vdW-DF run on ordered Mg₀.₅Zn₀.₅O (R3m), P = 6 GPa finished: volume = 12 Å³/atom
LDA run on ZrTiZn (I4mm) finished: volume = 17 Å³/atom
HSE run on Al₄ZnGa (P4/mmm) finished: volume = 16 Å³/atom
MACE-MPA-0 (machine-learned potential) run on Pd2Ga3 (P-3m1) finished: volume = 17 Å³/atom
GGA-PBEsol run on CsClF (I4/mmm) finished: volume = 28 Å³/atom
GGA-PBEsol run on ZnSnSe (P3m1) finished: volume = 22 Å³/atom
GGA-PBEsol run on Nb2Ni (Fmmm) finished: volume = 15 Å³/atom
GGA-PBEsol run on Ta₂W₃Mo₄ (P3̄m1) finished: volume = 16 Å³/atom
r²SCANh run on ordered Cs₀.₅RbNa₁.₅P (R3̄m) finished: volume = 36 Å³/atom
TM run on BaAgP (P63/mmc) finished: volume = 25 Å³/atom; vs expt.: volume = 25.76 Å³/atom (diffraction)
HSE run on ordered In₀.₂Ga₀.₈P (R3m) finished: volume = 21 Å³/atom
PET-OMat-S (machine-learned potential) run on Cr₇Ge (Pm3̄) finished: volume = 12 Å³/atom